Computed values

Compound	Symmetry	Case	Functional	Remark	Result	experiment
Co7Ge6Hf4	Im-3m	neutral V_{Hf}, pure-element reservoirs, 34-atom supercell	DFT (r2SCAN)	-	defect formation enthalpy ΔHf 3.18 eV	-
Al4Sr	I4/mmm	Y_{Sr}, substituted fraction x = 1/5	DFT-PBEsol	-	lattice parameter along the a axis 4.375 angstrom; cell parameter along the c axis 11.14 angstrom; avg. dopant–NN distance (16 neighbors) 3.426 angstrom; relative change in volume per atom -2.176 %	-
ordered Bi2Se0.5S2Te0.5	Cm	-	PBE+D3(BJ)	-	average nearest-neighbor distance around Se (CN = 3) 2.852 angstrom; average nearest-neighbor distance around S (CN = 3) 2.816 angstrom	-
rubidium tungstate (Rb2WO4)	P-1	neutral V_{O} (site 1 of 3), periodic cell with 28 atoms	HSE06@PBE	-	calculated largest gap near EF 3.617 eV; calculated HOMO-LUMO gap 3.617 eV	-
KSn2SiP3	Pmc21	-	DFT-PBE	-	enthalpy of formation -0.20 eV atom⁻¹	-
ordered Hf0.75Ti0.25C	C2/m	-	DFT-PBEsol	-	average DOS within approximately ±0.4 eV of the Fermi level 0.154 states/eV per atom	-
BiIn2Sb(11-20) surface	R3m	7.2 Å thick	PW91	-	calculated band gap 0.26 eV	-
barium tetrafluorostannate (BaSnF4)	P4/nmm	-	hybrid DFT (HSE06)	doubtful: the step to a band edge, which was taken from another method's bands, may not hold here	calculated band gap 4.52 eV	-
CoNi2Si6	Immm	(100) surface, 3.8 Å film	SevenNet-0 (machine-learned potential)	-	specific surface energy 1.00 J/m^2	-
ordered Ga0.25Al0.75N(010) surface	Cm	4.7 Å thick	HSE06@PBE	-	calculated band gap 2.97 eV	Ga0.25Al0.75N (alloy, P63mc): band gap = 5.2 eV (film, doped, 295 K, photoluminescence)
AgAu2	P-3m1	-	SevenNet-0 (machine-learned potential)	-	enthalpy of formation -0.04 eV atom⁻¹	-
AsB2P	P-4m2	neutral H_{i}, pure-element reservoirs, 32-atom supercell	SevenNet-l3i5 (machine-learned potential)	-	defect formation enthalpy ΔHf 0.95 eV	-